{"compound": "NbSe2", "system": "sheet, +0.5% biaxial strain in its plane", "method": "PBE", "average DOS within approximately ±0.2 eV of the Fermi level [states/eV per atom]": 0.918, "total energy per atom referenced to zero strain [meV per atom]": 0.602, "average in-plane stress σ_2D (+ tensile, − compressive) [N/m]": 0.592}
{"compound": "SnTi2O6", "space_group": "C222", "method": "SevenNet-0+D3(BJ) (machine-learned potential)", "atomic volume [A^3/atom]": 21}
{"compound": "Al2PAs", "space_group": "Cm", "method": "HSE06@PBE", "theoretical E_gap [eV]": 2.1}
{"compound": "In2Ga2SSe3", "space_group": "P3m1", "system": "-3% uniaxial strain along [11-20]", "method": "PBE+D3(BJ)", "a-axis lattice constant [angstrom]": 3.841, "c-axis lattice parameter [angstrom]": 16.39, "calculated density [g/cm^3]": 5.159, "nearest-neighbor distance averaged over all atoms [angstrom]": 2.524, "distance from sulfur to the closest atom in its first coordination shell [angstrom]": 2.397, "longest S–neighbour distance in the first coordination sphere [angstrom]": 2.436}
{"compound": "VTa3O10", "space_group": "Pm", "system": "20 GPa", "method": "GLLB-SC", "theoretical direct gap E_g,dir [eV]": 3.348}
{"compound": "SnPbSSe", "space_group": "Pmm2", "system": "under biaxial strain of -0.75% in the (001) plane", "method": "PBE", "a-axis lattice constant [angstrom]": 4.213, "unit-cell parameter b [angstrom]": 5.976, "c-axis lattice parameter [angstrom]": 4.429, "calculated density [g/cm^3]": 6.506, "nearest-neighbor distance averaged over all atoms [angstrom]": 2.874, "distance from sulfur to the closest atom in its first coordination shell [angstrom]": 2.748}
{"compound": "Sb2Pb2O7", "space_group": "Fd-3m", "method": "SevenNet-0 (machine-learned potential)", "atomic volume [A^3/atom]": 15, "lab value": "volume 12.78 Å³/atom (diffraction)"}
{"compound": "AuCoB2", "space_group": "Amm2", "method": "PBEsol", "a-axis lattice constant [angstrom]": 3.011, "unit-cell parameter b [angstrom]": 3.122, "calculated density [g/cm^3]": 11.70, "nearest-neighbor distance averaged over all atoms [angstrom]": 1.917}
{"compound": "Cd2HgS2Se", "space_group": "P3m1", "system": "+1.6% biaxial strain in the (0001) plane, other dimensions held", "method": "PBE+D3(BJ)", "remark": "without LO-TO splitting", "highest Γ-point phonon frequency [1/cm]": 276}
{"compound": "GaZn2AgO4", "space_group": "P2/m", "system": "uniaxially strained by +1.2% along [001]", "method": "PBEsol", "a-axis lattice constant [angstrom]": 5.405, "unit-cell parameter b [angstrom]": 2.956, "c-axis lattice parameter [angstrom]": 6.319, "calculated density [g/cm^3]": 6.857, "nearest-neighbor distance averaged over all atoms [angstrom]": 2.009, "distance from gallium to the closest atom in its first coordination shell [angstrom]": 1.976}
{"compound": "MoWSe2Te2", "space_group": "P3m1", "system": "4.5 GPa", "method": "GW (G0W0 from PBE)", "remark": "doubtful", "theoretical E_gap [eV]": 0.7}
{"compound": "Al2InAs2Sb", "space_group": "Imm2", "system": "uniaxially strained by +1.6% along [010]", "method": "LDA", "theoretical E_gap [eV]": 0.6}
{"compound": "SnSb2Te4", "space_group": "I-4m2", "system": "uniaxially strained by -1% along [001]", "method": "PET-OMAD-S (machine-learned potential)", "total energy per atom referenced to zero strain [meV per atom]": 1.026, "σ (uniaxial, tension positive) [GPa]": -1.040}
{"compound": "Sn3Ge2Si", "space_group": "Cm", "method": "MS2", "average DOS within approximately ±0.2 eV of the Fermi level [states/eV per atom]": 0.035}
{"compound": "ζ-Fe2N-type W2C", "system": "uniaxially strained by +2.4% along [001]", "method": "PET-MAD-S 1.6 (machine-learned potential)", "atomic volume [A^3/atom]": 13}
{"compound": "AuHg3", "space_group": "Pm-3m", "method": "LAK", "remark": "doubtful", "Fermi velocity averaged over the Fermi surface [10⁵ m/s]": 10.65}